DFT results

DFT-HSE06 run on monoclinic Sc4AsS4 [C2/m, No. 12] finished: calculated energy band gap = 0.00 eV
GFN1-xTB (tight binding) run on SnGeSi4N8 [Pm], +1% uniaxial strain along [100] finished: average electron effective mass = 1.47 m₀
DFT-HSE06 run on orthorhombic Ti3SnPb2O9 [Cmmm, No. 65] finished: calculated energy band gap = 2.37 eV
MS-B86bl run on Ti17O47 [P2/m] finished: density of states within about 0.4 eV of the Fermi energy = 0.316 states/eV per atom, spin polarization around the Fermi energy = -98.19 %, maximum local spin moment = 0.881 μB
DFT-HSE06 run on orthorhombic Bi2SbS4 [Imma, No. 74] finished: lowest zone-center optical phonon frequency (negative if imaginary) = -180.2 cm-1
DFT-r2SCAN run on Mg2RuFeO6 [R3], R3 order with 100% unlike pairs (remark: doubtful: the run may have ended in a false, metastable or unconverged electronic or spin state) finished: maximum local spin moment = 2.699 μB
WC run on tetragonal ZnSnPb2Te4 [P4/mmm, No. 123] finished: density of states within about 0.2 eV of the Fermi energy = 0.242 states/eV per atom
DFT-HSE06 run on NiWO4 [P2/c] (remark: not the ground state) finished: maximum local spin moment = 1.731 μB; vs experiment: ordered moment = 2.25 μB (for Ni, by neutron diffraction, on a single crystal)
MACE-MPA-0 (machine-learned potential) run on orthorhombic NiPd5Fe6 [Immm, No. 71] finished: heat of formation = -0.04 eV/atom
DFT (LDA) run on CdGe5O6, atomically thin sheet (remark: doubtful) finished: IP = 4.96 eV
HSE12s run on B11 CuTi finished: density of states within about 0.2 eV of the Fermi energy = 0.472 states/eV per atom, average vF = 4.462 10⁵ m/s
DFT-r2SCAN run on MnCoNi2Al4 [P4/mmm] finished: density of states within about 0.2 eV of the Fermi energy = 0.519 states/eV per atom
MACE-MPA-0 (machine-learned potential) run on monoclinic Zn3Ni7 [C2/m, No. 12] (remark: without LO-TO splitting) finished: top zone-centre optical mode = 253 cm-1
r2SCAN+rVV10 run on tetragonal Cd2Pb3S5 [I4/mmm, No. 139] finished: harmonic mean of the directional hole effective masses = 0.241 m₀
DFT (LDA) run on orthorhombic Ni3Mo [Pmmm, No. 47] (remark: doubtful: it includes the strain energy of another functional's geometry) finished: heat of formation = -0.04 eV/atom
DFT-PBEsol run on Y3FeInS7 [P63] finished: calculated energy band gap = 0.49 eV
MACE-MPA-0 (machine-learned potential) run on rhombohedral MgIrSrBa [R3m, No. 160], +2.4% biaxial strain in the (0001) plane finished: volume per atom = 37.9 Å3/atom
HSE06+D3 run on orthorhombic arsenic trifluoride [Ama2, No. 40] finished: calculated direct gap Eg,dir = 7.127 eV, median of the optical transition energies = 11.68 eV
TM run on Li2AlGaSSe3 [P1] finished: harmonic mean of the directional hole effective masses = 0.602 m₀
DFT-PBEsol run on B-tantalum pentoxide [C2/c, No. 15], -3% uniaxial strain along [100] (remark: doubtful) finished: harmonic mean of the directional hole effective masses = 3.920 m₀
DFT-PBEsol run on cubic RbCs2AsF6 [Fm-3m, No. 225] finished: calculated direct gap Eg,dir = 4.501 eV
DFT-HSE06 run on trigonal antimony tribromide [P-31m, No. 162] finished: calculated direct gap Eg,dir = 2.759 eV
HSEsol run on inverse Heusler Fe2CoSi [F-43m] finished: calculated energy band gap = 0.00 eV
LAK run on ZrSi [Cmmm] finished: heat of formation = -0.47 eV/atom; vs experiment: ZrSi (FeB type, Pnma): formation enthalpy = -0.802 eV/atom (298 K)